First-principles data

## TiIrAl₄ [Cmmm, orthorhombic]
MS1 results
volume: 18 Å³/atom

## Cd2Hg2ZnSe5 [Cm], -0.75% biaxial strain in the (001) plane
DFT (LDA) results
volume: 27 Å³/atom

## CuAlSn₂O₆ [R3, rhombohedral], at p = 16 GPa
HSEsol results
volume: 10 Å³/atom

## MgCuPd₂ [P4/mmm, tetragonal]
rVV10 results
volume: 15 Å³/atom

## K₂MgCl₂I₂ [I4/mmm, tetragonal]
SevenNet-0 (machine-learned potential) results
volume: 33 Å³/atom

## Ca₂CN₂O [R3̄m, rhombohedral]
DFT-HSE06 results
volume: 14 Å³/atom

## BeHg4Te5 [I-4]
MS1 results
volume: 32 Å³/atom

## Cu₂ZnSnS₄ [I4̄, tetragonal], (001)-plane biaxial strain: +2.4%
vdW-DF3-opt1 results
volume: 20 Å³/atom
measured: unstrained Cu2ZnSnS4 (I-4): volume 20.02 Å³/atom (293 K, diffraction)

## NaCd₂InBr₆ [R3, rhombohedral]
r²SCANh results
volume: 31 Å³/atom

## MgHg₃S₂Se₂ [R3m, rhombohedral]
DFT-r2SCAN results
volume: 27 Å³/atom

## AgSn [Cmcm, orthorhombic]
MS-PBEl results
volume: 22 Å³/atom

## delafossite ScCuO₂ [R3̄m, rhombohedral], uniaxial strain ∥ [11̄00]: -1.6%
SevenNet-0 (machine-learned potential) results
volume: 13 Å³/atom
measured: unstrained ScCuO2 (R-3m): volume 12.75 Å³/atom (diffraction)